DFT results

## β-AgGaO2 (100), t_film = 13.6 Å
optB86b-vdW results
calculated Eg (direct): 0.420 eV
measured: bulk AgGaO2 (Pna21): band gap = 2.2 eV (powder)

## RbAgI2 (100) [I-4m2], t_film = 9.0 Å
HSE results
electron affinity χ: 2.5 eV

## K2NaAg3C6N6 [P-31m], neutral potassium self-interstitial, vs. pure elements, 54 atoms/cell
AM05 results
remark: doubtful: it includes the strain energy of another functional's geometry
formation enthalpy: -1.2 eV

## Ir2HgO6 [P-31m]
PBEsol+SOC results
DOS near EF (about ±0.4 eV): 0.645 states/eV per atom
highest spin magnetic moment among all atomic sites: 0.022 Bohr magnetons